DFT results

C8H6Te2 in P21/c, at 0.5 GPa by r2SCAN+D3(BJ) → cell volume per atom 12.9 Å³ per atom
Pd2Ru3Sc6 in Immm by PET-OMat-S (machine-learned potential) → cell volume per atom 18.3 Å³ per atom
C6H6BIO2 in P-1, at 1.5 GPa by PET-OMat-S+D3(BJ) (machine-learned potential) → cell volume per atom 10.4 Å³ per atom; vs experiment: C6H6BIO2 (P-1) at ambient pressure: volume 12.37 Å³/atom (193 K, diffraction)
cubic potassium niobate, ε_[001] = +3%, uniaxial by vdW-DF-C09 → cell volume per atom 13.0 Å³ per atom; vs experiment: unstrained KNbO3 (P4mm): volume 12.98 Å³/atom (diffraction)
Ba4SiF4 in C2/m by DFT (PBEsol) → cell volume per atom 27.9 Å³ per atom
TiCoPtAl in Pmma by EAM (force field) → cell volume per atom 14.7 Å³ per atom
C14H4S12 in P-1, +1% uniaxial strain along [010] by HSE06+D3 → cell volume per atom 16.3 Å³ per atom; vs experiment: unstrained C14H4S12 (P-1): volume 15.67 Å³/atom (292 K, diffraction)
Pt2VSe5Te in P3m1 by r2SCAN+rVV10 → cell volume per atom 21.9 Å³ per atom
Mg2Ta2O7 in Fd-3m by SCAN → cell volume per atom 11.9 Å³ per atom
AuCuNi6 in P2/m by r2SCAN meta-GGA → cell volume per atom 11.7 Å³ per atom
Mo3TaSe3Te5 in P3m1 by rev-vdW-DF2 → cell volume per atom 23.7 Å³ per atom
Ga2In in I4/mmm by WC → cell volume per atom 20.6 Å³ per atom
TiCu2BeTe4 in I-4 by r2SCAN meta-GGA → cell volume per atom 26.0 Å³ per atom
Hg2AgMgTe4 in Ama2 by DFT (PBEsol) → cell volume per atom 32.9 Å³ per atom
ZnGdSi in P-6m2 by SCAN+rVV10 → cell volume per atom 19.5 Å³ per atom
YLaCs2O4 in P2/m by SevenNet-0+D3(BJ) (machine-learned potential) → cell volume per atom 19.7 Å³ per atom
AlPd3PtIr3 in C2/c by DFT (PBEsol) → cell volume per atom 14.2 Å³ per atom
CaSrS2O8 in R-3, ε_[0001] = -0.8%, uniaxial by DFT (PBEsol) → cell volume per atom 12.7 Å³ per atom
C18H18Br2N2O2 in P-1, at 2 GPa by r2SCAN+D3(BJ)-ATM → cell volume per atom 9.0 Å³ per atom; vs experiment: C18H18Br2N2O2 (P-1) at ambient pressure: volume 10.70 Å³/atom (296 K, diffraction)
Sb2As2Te3 in Pm, at 3 GPa by r2SCAN+D3(BJ) → cell volume per atom 27.0 Å³ per atom
Ga3Ni12Ru in P4/mmm by r2SCAN meta-GGA → cell volume per atom 11.2 Å³ per atom
cubic potassium hexachlorostannate in Fm-3m by PET-MAD-S 1.6 (machine-learned potential) → cell volume per atom 27.8 Å³ per atom; vs experiment: volume 27.45 Å³/atom (diffraction)
InAlMgSiO6 in R3 by HSE06 hybrid DFT → cell volume per atom 9.6 Å³ per atom
ZrPt2Se3Te3 in P31m by rev-vdW-DF2 → cell volume per atom 26.7 Å³ per atom
AlIn3P2Sb2 in C2 by r2SCAN meta-GGA → cell volume per atom 28.7 Å³ per atom
Heusler Co2FeGe in Fm-3m by DFT (PBEsol) → cell volume per atom 11.3 Å³ per atom
NiPd2Si4 in C2/m, ε_[100] = -0.8%, uniaxial by HSE06 hybrid DFT → cell volume per atom 14.6 Å³ per atom
GaInS3 in Cmc21 by rev-vdW-DF2 → cell volume per atom 22.5 Å³ per atom
Zn2Ni6N in P4/mmm by r2SCAN meta-GGA → cell volume per atom 10.7 Å³ per atom
PdCo2Pt5Ni2 in P2/m, -1% uniaxial strain along [100] by PET-OMat-S (machine-learned potential) → cell volume per atom 13.8 Å³ per atom
Sc3CP in Cmcm by r2SCAN meta-GGA → cell volume per atom 16.6 Å³ per atom
UPd2Ge2 in I4/mmm by r2SCAN meta-GGA → cell volume per atom 18.5 Å³ per atom